Experiment gives unstrained Pd (Fm-3m) a volume of 14.75 Å³/atom (diffraction). Calculations on Pd (-0.8% biaxial strain in the (110) plane) with GFN1-xTB (tight binding) yield a volume of 16 Å³ per atom.
With optB88-vdW, we obtain for Pb3Mg2S3Se2 [R-3m] a mean electron mass of 0.30 electron masses.